Simulation summary

Compound & Symmetry & System & Theory & Remark & Result & experimental value \\
\hline
orthorhombic VMnB & Fmmm, #69 & - & DFT-PBEsol & - & density of electronic states g(E) within roughly 0.4 eV on either side of the Fermi level 0.894 states/eV per atom; spin polarisation in the vicinity of the Fermi level 2.43 %; maximum site-projected spin moment 0.379 μ_B & - \\
monoclinic ordered Sn$_{0.25}$Ge$_{0.25}$Si$_{0.5}$O$_2$ & Pm, #6 & - & DFT-r2SCAN & - & m$_h$* (harmonic average over directions) 1.385 m_e & - \\
orthorhombic Ta$_3$WN$_4$(100) surface & Imm2, #44 & 5.8 Å film & DFT-r2SCAN & - & density of electronic states g(E) within roughly 0.2 eV on either side of the Fermi level 0.506 states/eV per atom & - \\
hexagonal boron phosphide (BP) & P$\bar{6}$m2, #187 & point defect B$_{P}$ (q = 0) (site 2 of 2), 36-atom cell & rev-vdW-DF2 & doubtful & net spin magnetic moment per cell 0.146 μ_B; maximum site-projected spin moment 0.020 μ_B & - \\
tetragonal LaOs$_2$Si$_2$(100) surface & I4/mmm, #139 & 4.2 Å film & MACE-MPA-0 (machine-learned potential) & - & surface energy γ 1.92 J m-2 & - \\
monoclinic In$_5$Al$_2$As$_7$ & Cm, #8 & point defect Vac$_{As}$ (q = 0) (site 2 of 7), 42-atom cell, from the pure elements & PET-OMat-S (machine-learned potential) & - & E$_f$ 2.02 eV & - \\
beta-cristobalite silica & I$\bar{4}$2d, #122 & point defect N$_{O}$, 1 in 16 & DFT-PBE & - & net spin magnetic moment per cell 1 μ_B; maximum site-projected spin moment 0.514 μ_B & - \\
litharge (lead(II) oxide) & - & - & SevenNet-0 (machine-learned potential) & doubtful: it includes the strain energy of another functional's geometry & E$_f$ -1.15 eV atom⁻¹ & formation enthalpy -219 kJ/mol, or -1.135 eV/atom (litharge, 298 K) \\
orthorhombic platinum silicide(100) surface & - & 13.9 Å film & optB88-vdW & - & work function Φ 5.06 eV & PtSi (Pnma): work function 5.4 eV (300 K) \\
tetragonal W$_4$Re$_3$ & I4mm, #107 & - & vdW-DF-cx & doubtful: it includes the strain energy of another functional's geometry & E$_f$ 0.12 eV atom⁻¹ & - \\
hexagonal AgAl(11$\bar{2}$0) surface & P$\bar{6}$m2, #187 & 8.8 Å film & WC & doubtful: it includes the strain energy of another functional's geometry & surface energy γ 1.18 J m-2 & - \\
tetragonal hafnium germanate (HfGeO$_4$) & I4$_1$/a, #88 & (001)-oriented surface, 5.2 Å film & MACE-MPA-0 (machine-learned potential) & - & surface energy γ 0.86 J m-2 & - \\
monoclinic NbW$_2$CN$_2$(100) surface & C2, #5 & 9.1 Å film & DFT-PBE & - & work function Φ 3.57 eV & - \\
Hf2ZrSe3S3 & - & sheet & DFT-PBEsol & - & conduction band minimum below the vacuum level 5.17 eV & - \\
nitratine (sodium nitrate) & - & point defect Hg$_{Na}$, 1 in 8 & PBEsol+D3 & - & net spin magnetic moment per cell 1 μ_B; maximum site-projected spin moment 0.337 μ_B & - \\
Sn3SiGe4 & P-43m & - & DFT-PBEsol & - & E$_f$ 0.05 eV atom⁻¹ & - \\
trigonal PtCu$_2$ & P$\bar{3}$m1, #164 & - & MEAM (force field) & - & volume per atom 13.2 Å3/atom & - \\
tetragonal Ru$_2$ZnSi(110) surface & P4/mmm, #123 & 6.2 Å film & DFT-PBE & - & work function Φ 4.79 eV & - \\
In2AlAs2Sb & Imm2 & (100) surface, 4.4 Å film & HSE06+D3(BJ) & - & ionization energy 5.53 eV & - \\
tetragonal V$_4$Zn$_5$ & I4/mmm, #139 & point defect In$_{Zn}$ (8-fold site), 6.67% In & vdW-DF2 & doubtful: the average over energy may be far from the value at the Fermi level itself, and can even change the other way & density of electronic states g(E) within roughly 0.4 eV on either side of the Fermi level 0.633 states/eV per atom & - \\
ZrSi2-type hafnium disilicide & - & point defect Vac$_{Si}$ (q = 0) (next to 4 Hf and 4 Si), 30-atom cell, Hf-rich & LAK & doubtful: it includes the strain energy of another functional's geometry & E$_f$ 0.65 eV & - \\
rhombohedral Sc$_3$InO$_6$ & R3, #146 & - & DFT-PBE & - & electron effective mass 0.59 m_e & - \\
rutile tungsten dioxide(001) surface & - & 6.8 Å film & DFT-PBEsol & doubtful: it includes the strain energy of another functional's geometry & surface energy γ 1.85 J m-2 & - \\
β-gallium(III) oxide(100) surface & C2/m, #12 & 6.1 Å film & PW91 & - & conduction band minimum below the vacuum level 5.08 eV & electron affinity 4 eV (single crystal, (100) face, photoemission spectroscopy) \\